Calculated properties

We ran N12 on Ba2CuLiO4 (space group No. 123) and found that its formation energy from the elements is -1.75 eV atom⁻¹. When C8H20AsLiO4 (space group No. 15) is calculated with r2SCAN+D3(BJ), the lowest ω_opt(Γ) (< 0 if imaginary) is 25.16 cm⁻¹. When LaSi2SrZn2 (space group No. 164) ((0001) in-plane biaxial strain of +1.5%) is calculated with BLYP, the volume is 25.1 Å³/atom. We ran MACE-MPA-0 (machine-learned potential) on Au2CdGeSe3Te (space group No. 8) and found that its volume is 28.4 Å³/atom. When LiLa2NbO6 (space group R3) is calculated with DFT (PBEsol), the lowest ω_opt(Γ) (< 0 if imaginary) is -49.10 cm⁻¹, the average high-frequency dielectric constant is 5.154, the static refractive index n(0) averaged over directions is 2.270 and the extraordinary minus ordinary refractive index is -0.088. We ran optPBE-vdW on BeLiP (space group No. 194) and found that its formation energy from the elements is -0.62 eV atom⁻¹. We ran PBEsol+DMFT on MoSe4Te2W2 (space group No. 187) and found that its largest local d moment surviving at long times in the paramagnet is 0.000 μB and its highest instantaneous on-site magnetic moment of the d electrons is 1.766 μB. When ferroelectric LiTaO3 (space group R3c) (+1.12% shear strain between [0001] and [11-20]) is calculated with SOGGA, the m_e* is 0.93 m_e. We ran r2SCAN+rVV10 on SrRuO3 (monostrontium ruthenate) (space group No. 140) (under 3 GPa pressure) and found that its magnetic moment is 0.40 μ_B/atom. As measured, SrRuO3 (orthorhombic) at ambient pressure has a saturation moment per atom of 0.28 μB (low temperature). When BaBrPSr (space group No. 160) is calculated with rev-vdW-DF2, the theoretical VBM–CBM gap is 1.32 eV. When Hf2Pd12ScTi (space group No. 139) is calculated with HSE06 hybrid DFT, the mean density of states in a window of roughly ±0.4 eV centred on E_F is 0.088 states/eV per atom. We ran optB88-vdW on Mg4SSn2Te5 (space group No. 156) and found that its mean density of states in a window of roughly ±0.4 eV centred on E_F is 0.049 states/eV per atom. We ran HISS on Co2HfNi2Zn2Zr (space group No. 115) and found that its theoretical VBM–CBM gap is 0.00 eV. We ran HSE06 hybrid DFT on CaCrRh2 (space group P4/mmm) (at 9 GPa) and found that its theoretical VBM–CBM gap is 0.00 eV. When AlGeHf (space group No. 63) is calculated with HSE06 hybrid DFT (remark: doubtful: it includes the strain energy of another functional's geometry), the formation energy from the elements is -0.49 eV atom⁻¹. We ran r2SCAN meta-GGA on AgMoPd4 (space group No. 47) (+2.4% (010) biaxial strain, out-of-plane dimension fixed) and found that its mean density of states in a window of roughly ±0.2 eV centred on E_F is 0.566 states/eV per atom, its E_strain is 19.87 meV/atom and its direction-averaged in-plane stress σ_ip (positive for tension) is 8.134 GPa. When BiGaS (space group No. 166) is calculated with SevenNet-0 (machine-learned potential) (remark: doubtful: it includes the strain energy of another functional's geometry), the formation energy from the elements is -0.34 eV atom⁻¹. We ran PBE0 on AcLaSeTe3Tl2 (space group No. 12) (+1% (001) biaxial strain, out-of-plane dimension fixed) and found that its theoretical VBM–CBM gap is 2.55 eV. We ran HISS on C2Cl4N3P (space group No. 63) ((010) in-plane biaxial strain of +0.75%) and found that its theoretical VBM–CBM gap is 5.48 eV. When Sr2ZnO2Cl2 (space group C2/m) is calculated with PBEsol+D3(BJ), the theoretical minimum vertical band gap is 3.963 eV. When Ru3CoNi4 (space group P4/mmm) is calculated with OFR2, the mean density of states in a window of roughly ±0.2 eV centred on E_F is 1.410 states/eV per atom, the near-E_F spin polarization is -24.76 % and the maximum local spin moment is 1.817 μB. When Al4NP2Sb (space group P3m1) is calculated with PET-OMat-S (machine-learned potential), the volume is 19.9 Å³/atom. We ran PET-MAD-S 1.6 (machine-learned potential) on famatinite Cu3SbS4 (space group I-42m) (-1.6% uniaxial strain along [110]) and found that its volume is 19.2 Å³/atom. When unstrained Cu3SbS4 (I-42m) is measured, the volume is 19.55 Å³/atom (diffraction). We ran HSE06 hybrid DFT on FeV3 (space group No. 223) and found that its theoretical VBM–CBM gap is 0.00 eV. When ZnIrBr6 (space group R-3) is calculated with BEEF-vdW (remark: doubtful: it includes the strain energy of another functional's geometry), the formation energy from the elements is -0.50 eV atom⁻¹. When AlBrI2 (space group No. 2) (under 2 GPa pressure) is calculated with HSE06+D3, the theoretical minimum vertical band gap is 3.886 eV. When BrCdClFK (space group No. 6) (Pm site ordering, fraction of unlike pairs = 43%) is calculated with HSE06 hybrid DFT, the theoretical VBM–CBM gap is 4.70 eV. When AuGeInS2Se2 (space group No. 5) (+1.6% uniaxial deformation along [100], cell otherwise fixed) is calculated with HSE06 hybrid DFT, the m_e* is 0.17 m_e. When AuINi2O6 (space group No. 146) is calculated with vdW-DF2, the mean density of states in a window of roughly ±0.2 eV centred on E_F is 0.643 states/eV per atom and the near-E_F spin polarization is -38.68 %. We ran HSE06 hybrid DFT on Ca2HfO6Ti (space group No. 87) and found that its formation energy from the elements is -3.40 eV atom⁻¹. When ZrTa3Pt2Ge4 (space group Cm) is calculated with r2SCAN meta-GGA, the cell parameter a is 10.58 Å, the b-axis length is 3.697 Å, the unit cell dimension c is 9.730 Å, the crystal density is 12.96 g/cc, the average nearest-neighbor distance ⟨d_NN⟩ is 2.551 Å and the β (conventional cell) is 117.7 °. When Ni4Ti3 (space group No. 148) (under 6 GPa pressure) is calculated with DFT (PBEsol), the volume is 12.3 Å³/atom. In the lab, Ni4Ti3 (R-3) at ambient pressure shows a volume of 13.23 Å³/atom (diffraction).